Q: What does GGA-PBE give for Sb substituting for Ta in Ta2N [P-31m] (5.56% Sb)?
A: The lattice parameter a is 5.364 angstrom, the unit-cell parameter c is 4.964 angstrom, the average nearest-neighbor distance at the 3-coordinate dopant site is 2.439 angstrom and the relative variation of the volume per atom is 1.672 %.

Q: What does GGA-PBE give for AlIn5N6 [#156]?
A: The lattice parameter a is 3.503 angstrom and the unit-cell parameter c is 17.12 angstrom.

Task: estimate the rev-vdW-DF2 result for a nanosheet of GeSb2Se4.
Answer: lattice parameter a 3.988 angstrom and thickness t measured between outermost atomic centres 10.52 angstrom

Q: What does GGA-PBE give for ordered Sn0.5Si0.5O2 [#20]?
A: The lattice parameter a is 7.422 angstrom, the unit-cell parameter b is 7.430 angstrom, the unit-cell parameter c is 7.563 angstrom, the D_calc is 3.357 g/cc, the nearest-neighbor distance averaged over all atoms is 1.693 angstrom and the minimum nearest-neighbour distance is 1.639 angstrom.

Q: What does GGA-PBE give for a Sn-on-Si substitution (Sn_Si) in SiMoN2 [#156] (25% Sn)?
A: The lattice parameter a is 2.989 angstrom, the unit-cell parameter c is 5.844 angstrom, the average nearest-neighbor distance at the 4-coordinate dopant site is 2.027 angstrom and the relative variation of the volume per atom is 6.944 %.

Task: estimate the GGA-PBE result for Ge substituting for P in BP [R-3m] (12.5% Ge).
Answer: lattice parameter a 3.250 angstrom, unit-cell parameter c 15.88 angstrom, average nearest-neighbor distance at the 4-coordinate dopant site 2.106 angstrom and relative variation of the volume per atom 2.479 %

When RuAl (Pm-3m) is measured, a = 2.992 Å (quoted from Fleischer et al.) and the density is 7.95 g/cm³ (B2).
Task: estimate the LDA result for B2 RuAl [#221].
Answer: lattice parameter a 2.956 angstrom, D_calc 8.232 g/cc, nearest-neighbor distance averaged over all atoms 2.560 angstrom and minimum nearest-neighbour distance 2.560 angstrom

Task: estimate the GGA-PBE result for H3AlS3 [#19].
Answer: lattice parameter a 6.554 angstrom, unit-cell parameter b 6.559 angstrom and unit-cell parameter c 9.360 angstrom

Task: estimate the GGA-PBEsol result for a H-on-O substitution (H_O) (site 3 of 3) in Nb2O5 [#55] (1 in 20).
Answer: lattice parameter a 5.702 angstrom, unit-cell parameter b 11.87 angstrom, unit-cell parameter c 3.547 angstrom, average nearest-neighbor distance at the 2-coordinate dopant site 2.001 angstrom and relative variation of the volume per atom -0.250 %

Task: estimate the GGA-PBE result for In2Sc2YN5 [#8].
Answer: lattice parameter a 10.93 angstrom, unit-cell parameter b 3.309 angstrom and unit-cell parameter c 8.054 angstrom

Task: estimate the GGA-PBE result for VLi5P2O9 [#140].
Answer: lattice parameter a 9.307 angstrom and unit-cell parameter c 7.887 angstrom

When CdTe (P63mc) is measured, a = 4.57, c = 7.47 Å (wurtzite, 298 K) and the density is 5.9 g/cm³ (wurtzite, 300 K).
Q: What does GGA-PBE give for wurtzite CdTe [P63mc]?
A: The lattice parameter a is 4.676 angstrom, the unit-cell parameter c is 7.666 angstrom, the D_calc is 5.492 g/cc, the nearest-neighbor distance averaged over all atoms is 2.866 angstrom and the minimum nearest-neighbour distance is 2.866 angstrom.

Q: What does GGA-PBE give for L12 PdNi3 [#221]?
A: The lattice parameter a is 3.645 angstrom, the D_calc is 9.685 g/cc, the nearest-neighbor distance averaged over all atoms is 2.578 angstrom and the minimum nearest-neighbour distance is 2.578 angstrom.

Task: estimate the GGA-PBE result for W3MoGe2Si6 [Imm2].
Answer: lattice parameter a 4.607 angstrom, unit-cell parameter b 4.609 angstrom and unit-cell parameter c 15.93 angstrom

Task: estimate the GGA-PBE result for an As-on-Si substitution (As_Si) in A15 Cr3Si (25% As).
Answer: lattice parameter a 4.530 angstrom, average nearest-neighbor distance at the 12-coordinate dopant site 2.555 angstrom and relative variation of the volume per atom 1.229 %

Q: What does GGA-PBEsol give for TiOHCl [#25]?
A: The lattice parameter a is 2.964 angstrom, the unit-cell parameter b is 2.987 angstrom and the unit-cell parameter c is 5.431 angstrom.